| crystal | symmetry | case | method | remark | result | measured |
|---|---|---|---|---|---|---|
| Ga3BAs4(010) slab | Pmn2_1 | - | r²SCAN | - | surface formation energy 0.63 J m-2 | - |
| Ta2OsHg intermetallic | P4/nmm | (001) surface plane | r²SCAN | - | ΔE_ads of undissociated H2O at the r²SCAN level -0.22 eV | - |
| Co7Al3 intermetallic | C2/m | - | r²SCAN | - | formation energy per atom -0.29 eV atom⁻¹ | - |
| Y2PdPb6 intermetallic | Fm-3m | (331) surface plane | r²SCAN | perhaps lowered by a distortion | surface formation energy 0.21 J m-2 | - |
| Ir2HfIn intermetallic | I4/mmm | (110) surface plane | r²SCAN | - | surface formation energy 2.21 J m-2 | - |
| Sc2NSe | R-3m | - | r²SCAN | - | volumetric mass density 4.93 g/cm^3; energy relative to competing phases 103 meV atom⁻¹; cohesive energy 5.75 eV atom⁻¹; D(EF) 0.42 per eV per atom | - |
| YAgPd6O8 | Pm-3 | - | r²SCAN | - | shear modulus G 49 GPa; Young's modulus 135 GPa | - |
| hafnium nitride Hf26N35 | C2/m | (201) surface plane | r²SCAN | - | work function Φ 5.84 eV | - |
| zinc rhodium oxide ZnRh4O8 | Imm2 | (100) surface plane | r²SCAN | - | work function Φ 5.17 eV | - |
| Ir2Ga intermetallic | P2/m | neutral Ir vacancy, μ_Ir at the Ir-rich limit | r²SCAN | - | defect formation energy 0.87 eV | - |
| lead hafnium oxide PbHfO4 | Cmmm | - | r²SCAN | - | bulk modulus B0 183 GPa | - |
| LaSi2 | P4332 | (210) surface | r²SCAN | - | work function Φ 3.48 eV | - |
| IrSbP | P21/c | - | QSGW with the vertex | - | Eg (QSGW with vertex corrections) 1.28 eV; vertex-corrected QSGW direct band gap 1.28 eV | - |
| RuIr2Zn9 intermetallic | P6_3/mmc | (0001) surface plane | r²SCAN | - | surface formation energy 1.04 J m-2 | - |
| Ca2ZnGe2O7 | P-42_1m | - | r²SCAN | - | volume 13.6 Å^3/atom | volume = 13.66 Å³/atom (diffraction) |
| spinel CdIn2Se4 | Fd-3m | - | DD-RSH-CAM with spin-orbit coupling | - | computed bandgap difference (lowest direct − fundamental, DD-RSH-CAM) 0.07 eV | - |
| molybdenum gallium boride Mo16Ga7B16 | Pmm2 | - | revTPSS | - | formation energy per atom -0.47 eV atom⁻¹ | - |
| sodium metazirconate (Na2ZrO3) | C2/m | - | r²SCAN | - | formation energy per atom -2.81 eV atom⁻¹ | Na2ZrO3 (C2/c): formation enthalpy = -1686 kJ/mol (powder, 298.15 K, hydrofluoric-acid solution calorimetry) |
| Ta3Se2 | I4/mmm | - | r2SCAN+D4 | - | magnetic moment per atom 0.00 μB per atom | - |
| rhodium copper hydride Rh3CuH | P-3m1 | - | r²SCAN | - | bulk modulus B0 230 GPa | - |
| actinium nickel arsenide AcNi2As2 | P4/nmm | (112) surface plane, ISPIN = 1 | r²SCAN | - | work function Φ 3.63 eV | - |
| tetragonal YOF | P4/nmm | - | r²SCAN | - | volumetric mass density 5.14 g/cm^3; energy relative to competing phases 17 meV atom⁻¹; cohesive energy 6.81 eV atom⁻¹ | YOF (phase not stated): density = 5.18 g/cm³ |
| GdSc22AlTe12S24 | Pmm2 | anion: S | r2SCAN+rVV10 | - | hydrolysis reaction energy ΔE for H2S generation -1.45 eV per H₂O | - |
| sodium niobium telluride NaNbTe2 | P6_3/mmc | elements: metals | r2SCAN+rVV10 | another defect is cheaper | minimum swap energy ΔE_swap over pairs of unlike atoms 4.04 eV | - |